First-principles data

DFT (r2SCAN) run on InAlGa₂O₆ (space group No. 8) (remark: doubtful) finished: cell length b = 3.113 angstrom, lattice parameter c = 6.631 angstrom, ⟨dNN⟩ = 1.860 angstrom, minimum distance from In to its nearest neighbors = 2.092 angstrom, longest In–X distance (X = first-shell neighbor) = 2.157 angstrom
DFT (PBE) run on AgCuO2 (space group C2/m) finished: cell length b = 2.821 angstrom, lattice parameter c = 5.975 angstrom, crystal density = 6.488 g cm⁻³, ⟨dNN⟩ = 1.939 angstrom, lattice parameter β (conventional cell) = 109.6 degrees, minimum distance from O to its nearest neighbors = 1.874 angstrom; vs experimental value: a = 6.062, b = 2.802, c = 5.859 Å (powder X-ray diffraction, on the paper's own axes)
DFT (PBEsol) run on Ta₅TiC₆ (space group No. 65), uniaxially strained by -1.5% along [100] (remark: doubtful: the k-mesh, or the interpolation on it, may be too coarse) finished: cell length b = 13.27 angstrom, minimum distance from Ta to its nearest neighbors = 2.178 angstrom, longest Ta–X distance (X = first-shell neighbor) = 2.255 angstrom
DFT (PBEsol) run on ZrNiH₂ (space group No. 65) (remark: doubtful) finished: cell length b = 7.515 angstrom
DFT (PBE) run on GaNbTe₂Se₂, 2D sheet (remark: doubtful) finished: cell length b = 6.958 angstrom
PBE+D3(BJ) run on ScTaCl8 (space group P2), +2% biaxial strain in the (001) plane (remark: doubtful) finished: cell length b = 7.439 angstrom, lattice parameter c = 6.230 angstrom
DFT (PBEsol) run on Sn₄GeS₃Te₂ (space group No. 8), uniaxially strained by +4.5% along [010] finished: cell length b = 4.346 angstrom, crystal density = 5.761 g cm⁻³
DFT (PBE) run on Mn₄GaAlC₄ (space group No. 12) (remark: not the ground state; doubtful) finished: cell length b = 5.474 angstrom